DFT results

| Crystal | Space group | System | observed | Functional | Remark | Calculated smallest direct gap [eV] |
|---|---|---|---|---|---|---|
| MoSBr | F-43m | (001) surface, 10.1 Å film | - | PBE | - | 0.671 |
| YScN2 | P4/mmm | (110) surface, 9.5 Å film | - | HSE06 | - | 1.138 |
| Al2NP | R3m | (11-20) surface, 10.3 Å film | - | HSE06 | - | 1.624 |
| β-Ga2O3 | C2/m | (110) surface, 9.0 Å film | bulk Ga2O3 (β, C2/m): smallest direct gap = 4.9 eV (ARPES) | PBE0@PBE | doubtful: the cells may differ in a second way, such as a distortion that only some of them made, so their differences needn't come from the stated change | 4.204 |
| In3Al2P3As2 | Cm | (010) surface, 4.1 Å film | - | PBE | - | 2.007 |
| zinc-blende ZnS | - | (110) surface, 5.8 Å film | bulk ZnS (β, F-43m): band gap = 3.6 eV (0 K) | revPBE+D3 | - | 2.510 |
| PbSnS2 | Amm2 | - | - | HSE06@PBE | doubtful | 1.782 |
| cubic Cs3AlF6 | - | (110) surface, 9.8 Å film | - | PBE0@PBE | - | 7.589 |
| CsCl | Pm-3m | - | band gap = 8.2 eV | HSE06@PBE | - | 6.534 |
| 2H-Si0.5Ge0.5 | - | (11-20) surface, 11.9 Å film, hydrogen-capped | - | MS2 | - | 1.974 |
| ordered In0.5Ga0.5N | P3m1 | - | In0.5Ga0.5N (alloy, wurtzite, P63mc): band gap = 1.75 eV (film, 295 K, optical absorption) | r²SCAN+rVV10 | - | 0.644 |
| Ga5AlN6 | P31m | (10-10) surface, 14.4 Å film | - | PBEsol+D3 | - | 1.988 |
| ZnGeN2 | P2_1/c | (010) surface, 9.6 Å film | bulk ZnGeN2 (Pna21): band gap = 3.4 eV (direct) | LDA | - | 1.616 |
| Ag2InGaSe4 | I-4 | (100) surface, 9.0 Å film | bulk AgGa0.5In0.5Se2 (alloy, I-42d): band gap = 1.4 eV (optical transmission edge) | PBE+D3 | - | 0.761 |
| Mo3S5Se | Cm | sheet, 1 layer | - | HSE06@PBE | - | 2.320 |
| ordered Ge0.5Si0.5O2 | C2 | (001) surface, 12.7 Å film | - | HSE06@PBE | - | 5.062 |
| ordered Hf0.5Zr0.5O2 | P2_1/m | (010) surface, 7.2 Å film | - | PBE0@PBE | - | 6.370 |
| ordered MgS0.5Se0.5 | P3m1 | - | - | PBE+D3(BJ) | - | 2.544 |
| NaNbO3 | R3c | (11-20) surface, 8.2 Å film | bulk NaNbO3 (Pbcm): smallest direct gap = 4.45 eV (295 K, spectroscopic ellipsometry) | PBE0@PBE | - | 5.564 |
| WZ AlAs | - | (11-20) surface, 6.0 Å film | bulk AlAs (zinc blende, F-43m): smallest direct gap = 3.03 eV (300 K) | HSE06 | - | 2.020 |
| ScNbN2Br2 | Pmm2 | sheet, 1 layer | - | HSE06 | - | 1.790 |
| alpha-quartz GeO2 | P3_221 | - | band gap = 6.6 eV (hexagonal, quartz type) | r2SCAN | - | 4.131 |
| rhombohedral MoS2 | - | sheet, 3 layers | - | LDA | - | 1.666 |
| gamma-GaSe | - | sheet, 3 layers | GaSe (R3m): band gap = 3.0 eV (film, doped, 2 layers, 77 K, Scanning tunnelling spectroscopy) | HSE06@PBE | - | 2.124 |
| InGa2As3 | Imm2 | (010) surface, 6.2 Å film | - | PBE | - | 0.992 |
| ordered Mg0.5Zn0.5O | R-3m | (11-20) surface, 6.0 Å film | Mg0.5Zn0.5O (alloy, P63mc): band gap = 4.5 eV (film) | PBE+D3 | - | 0.905 |
| CaMgGe | F-43m | (110) surface, 4.8 Å film | - | r2SCAN | - | 0.907 |
| In2AlAs3 | I-4m2 | (100) surface, 10.5 Å film | - | PBEsol | - | 0.895 |
| Ga5PAs2Sb2 | R3m | (11-20) surface, 6.2 Å film | - | PBEsol | doubtful: the gap is so narrow that the bands may be crossed or inverted | 0.311 |
| ordered GaTe0.5Se0.5 | P-3m1 | sheet, 2 layers | GaTe0.5Se0.5 (alloy, monoclinic, C2/m): band gap = 1.8 eV (nanostructure, photoluminescence) | vdW-DF-cx | - | 1.141 |
| orthorhombic NaO4Cl | Cmcm | (001) surface, 10.7 Å film | - | PBEsol | - | 5.926 |
| SiO2 | Cc | (010) surface, 4.4 Å film | bulk SiO2 (P42/mnm): optical gap = 8.75 eV (single crystal, 290 K, optical absorption threshold) | PBE0@PBE | - | 8.023 |